Simulation summary

| compound | space group | system | method | remark | result | measured |
|---|---|---|---|---|---|---|
| AgTaF6 | P42/mcm, #132 | - | vdW-DF | doubtful: it includes the strain energy of another functional's geometry | formation enthalpy -3.0 eV atom⁻¹ | - |
| KReCl6 | R-3, #148 | - | MS-B86bl | doubtful: it includes the strain energy of another functional's geometry | formation enthalpy -0.8 eV atom⁻¹ | - |
| InAlPAs | Pmm2, #25 | - | hybrid DFT (HSE06) | without LO-TO splitting | highest phonon wavenumber at q = 0 (without LO–TO splitting) 417 cm^-1 | - |
| Cs5H3F2 | C2/m, #12 | - | optB88-vdW | - | calculated band-gap energy 2.9 eV | - |
| MgMnNi2C | P4/mmm, #123 | - | PET-OMat-S (machine-learned potential) | not the ground state | G_VRH 88.93 GPa; modulus of elasticity (Hill average) 224.0 GPa; elastic stiffness coefficient c11 285.9 GPa; elastic stiffness coefficient c12 79.42 GPa; elastic stiffness coefficient c13 68.60 GPa; elastic stiffness coefficient c33 403.1 GPa | - |
| YSi2TaO8 | I-4m2, #119 | - | RPA@r²SCAN | - | formation enthalpy -3.2 eV atom⁻¹ | - |
| Na2PbSb2 | Ibam, #72 | - | r²SCAN+SOC | doubtful: it includes the strain energy of another functional's geometry | formation enthalpy -0.2 eV atom⁻¹ | - |
| NbV3O10 | P1, #1 | - | hybrid DFT (HSE06) | - | calculated band-gap energy 3.0 eV | - |
| NbFeSb | F-43m, #216 | - | DFT (r2SCAN) | - | unit-cell edge length a 5.925 Å; ρ_calc 8.640 g/cm3; average distance from each atom to its closest neighbor 2.565 Å; average bond length from Nb to its 4 closest atoms 2.565 Å | a = 5.95 Å (half-Heusler, ceramic) |
| In5Ge | Cmmm, #65 | lattice fixed to that of In5Sn | r²SCAN+SOC | - | mean density of states in a window of roughly ±0.2 eV centred on EF 0.471 states/eV per atom | - |
| B2AsP | Cm, #8 | - | hybrid DFT (HSE06) | - | calculated band-gap energy 1.7 eV | - |
| ordered Cd0.5Hg0.5Te | Pmn21, #31 | - | PET-OMat-S (machine-learned potential) | - | volume 37 Å³/atom | - |
| PdRuF6 | R-3 | - | DFT (r2SCAN) | - | lowest optical phonon frequency at Γ (imaginary shown as negative) -857.2 cm^-1 | - |
| ordered Ti0.5Hf0.5Si | Pmc21, #26 | - | DFT (PBEsol) | - | room-temperature resistivity 21 uOhm cm | - |
| CsLi2ScBr6 | R-3, #148 | - | DFT (r2SCAN) | - | lowest optical phonon frequency at Γ (imaginary shown as negative) 32.62 cm^-1; ⟨ε∞⟩ 2.794; isotropically averaged refractive index n(λ → ∞) 1.672; birefringence n∥ − n⊥ relative to the optic axis -0.120 | - |
| AlGa2PBi2 | I-4m2, #119 | - | r²SCAN+D3(BJ) | - | mean density of states in a window of roughly ±0.2 eV centred on EF 0.017 states/eV per atom | - |